First-principles data

Crystal, Symmetry, Case, Functional, Remark, Result, experimental value
MgNi4P2, P42/mnm, "Al substituting for Mg, 1 in 4", LDA, doubtful: it includes the strain energy of another functional's geometry, energy of substitution 1.16 eV, -
rhombohedral OsLi4H6, #167, "Co substituting for Os, site fraction 1/4", optB88-vdW, -, net spin magnetisation per cell 1 μB; largest on-site spin moment 0.508 μB, -
monoclinic In3Pd7, #12, "neutral Pd antisite on the In site (next to 12 Pd), supercell size: 30 atoms, chemical potential limit: Pd-rich", r²SCAN, -, energy of formation -0.02 eV, -
rhombohedral Pt9Ca2Sr, #166, "Zr substituting for Sr, site fraction 1/4", r²SCAN, -, energy of substitution 0.80 eV, -
tetragonal Zn2SrP2, #139, -, PBEsol, -, formation energy -0.63 eV/atom, -
trigonal GaInSe2, #156, "2D form, thickness of 2 layers", HSE06@PBE, -, ionization potential 6.04 eV, -
PtNi2Ag3O6, C2/m, "(010) surface, 4.5 Å film", PET-OMat-S (machine-learned potential), -, surface energy 0.82 J/m2, -
rhombohedral Lu8O8H5F3, #160, -, HSE06, -, conduction-band effective mass 2.38 m_e, -
SrPtAuSn2, P4/nmm, "(100) surface, 9.4 Å film", TASK, doubtful, N(E) within ~0.2 eV of E_F 0.458 states/eV per atom, -
T′-phase CuLa2O4, -, "Sc substituting for Cu, site fraction 1/5", PBEsol, -, energy of substitution -5.47 eV, -
Sr2Zn3InGe4, P-4m2, "Si substituting for Ge (site 3 of 3), 25% Si", PBEsol, -, N(E) within ~0.4 eV of E_F 0.237 states/eV per atom, -
hexagonal CoNbP, #189, "(10-10)-oriented surface, 10.4 Å thick", r²SCAN, -, mean nearest-neighbour (NN) spacing 2.318 Å; geometric slab thickness excluding atomic radii 9.204 Å; shortest interatomic distance 2.229 Å, -
ScInS3, -, sheet, TASK, -, electron affinity χ 4.00 eV, -
alpha-V2O5, -, "Br substituting for O (1-fold site), site fraction 1/20", HSE06, doubtful: it includes the strain energy of another functional's geometry, energy of substitution 1.82 eV, -
AuMgSr2, -, "thin (110)-oriented layer, roughly 8 angstroms thick, using the ordered phase's crystallographic axes, outermost gold atoms replaced by platinum", r²SCAN, doubtful, N(E) within ~0.2 eV of E_F 0.710 states/eV per atom, -
rhombohedral SnLa8Sb3Te4, #166, "neutral missing Te atom (site 1 of 2), 32 atoms per supercell, pure elements as reference", LDA, doubtful: it includes the strain energy of another functional's geometry, energy of formation 4.41 eV, -
orthorhombic Bi3Sr5O, #69, "Sb substituting for Bi (9-fold site), site fraction 1/12", PBEsol, "doubtful: the cells may differ in a second way, such as a distortion that only some of them made, so their differences needn't come from the stated change", N(E) within ~0.4 eV of E_F 0.217 states/eV per atom, -
SrRhZnIn, R3m, "(11-20) surface, 6.6 Å film", HSEsol, -, calculated energy band gap 0.00 eV, -
orthorhombic HgCa2O3, #71, -, r²SCAN, -, compression modulus 119 GPa, -
Cu2InAlTe4, I-42m, "Ag substituting for Cu, 10% Ag", DD-r²SCANH, "doubtful: differences from other cells or methods may come from unequal k-meshes, smearings or other settings", calculated maximum bandgap in the neighbourhood of the Fermi energy 1.147 eV; calculated HOMO-LUMO gap 1.147 eV, -
monoclinic SnTi2Ca2O8, #12, "(110)-oriented surface, 5.3 Å thick", HSE06, -, calculated min. direct gap 4.965 eV, -
monoclinic Cu6PtNiCo2, #6, -, AM05, -, N(E) within ~0.4 eV of E_F 0.779 states/eV per atom; spin polarization around the Fermi energy -40.76 %; largest on-site spin moment 1.607 μB, -
orthorhombic SnIn2Cd2Sr8Si3, #42, -, PET-OMAD-S (machine-learned potential), -, compression modulus 32 GPa, -
monoclinic ZnLi2GeS4, #7, "Sb substituting for Ge, site fraction 1/4", r²SCAN+rVV10, -, net spin magnetisation per cell 1 μB; largest on-site spin moment 0.177 μB, -
AgBiSF2, Cmcm, "(100) surface, 7.6 Å film", HSE06, -, calculated energy band gap 3.94 eV, -
monoclinic ZnCd5Se4Te2, #8, "neutral missing Cd atom (site 5 of 5), 36 atoms per supercell, pure elements as reference", PBEsol, -, energy of formation 2.79 eV, -
tetragonal In2Sc3Mg, #123, "(110)-oriented surface, 5.0 Å thick", r²SCAN+rVV10, -, vacuum work function 4.12 eV, -
trigonal Cu4NiCo, #156, -, r²SCAN, -, magnetization M 0.42 μ_B/atom, -
BiSbAs2, R3m, "Ge substituting for Sb, 1 in 7", r²SCAN+D3(BJ), -, energy of substitution 0.11 eV, -
monoclinic Cd3MgNa2Cs2Sb4, #8, -, HSE06, "doubtful: the cells may differ in a second way, such as a distortion that only some of them made, so their differences needn't come from the stated change", calculated energy band gap 0.79 eV, -
orthorhombic Cu4Be2SiGeSe8, #44, -, PET-OMAD-S (machine-learned potential), -, formation energy -0.35 eV/atom, -
B3 AlP, -, -, HISS, -, calculated maximum bandgap in the neighbourhood of the Fermi energy 2.627 eV; calculated HOMO-LUMO gap 2.627 eV, "band gap = 2.5 eV (4 K, excitonic edge of the indirect gap)"